Simulation summary

γ-TeO2, (001)-oriented surface, 8.8 Å film
functional: DFT (PBE)
IP: 6.92 eV

monoclinic Al2PAs [Cm, No. 8], (010)-oriented surface, 11.9 Å film
functional: DFT (PBE)
specific surface energy: 0.79 J m⁻²

galena (PbS), (001)-oriented surface, 9.0 Å film
functional: r2SCAN meta-GGA
calculated band gap Eg: 1.26 eV
measured: bulk PbS (Fm-3m): band gap 0.41 eV (powder, diffuse reflectance)

HfS2, antimony-on-sulfur substitution in a sheet, 12.5% Sb
functional: DFT (PBE)
workfunction: 5.57 eV

monoclinic SnSi3Ge4 [Cm, No. 8], aluminum-on-silicon substitution (site 1 of 3), 1 in 12
functional: r2SCAN meta-GGA
DOS near EF (about ±0.4 eV): 0.103 states/eV per atom

Cd2PCl [P3m1], (11-20) surface, 8.6 Å film
functional: SCAN
IP: 5.50 eV

alpha-Ge3N4
functional: DFT (PBE)
electron band mass: 0.27 m₀

orthorhombic MgTiGeO5 [Amm2, No. 38], silver-on-magnesium substitution (site 2 of 2), 1 in 6
functional: r2SCAN meta-GGA
cell spin magnetic moment: 1 μ_B
highest spin magnetic moment among all atomic sites: 0.454 μ_B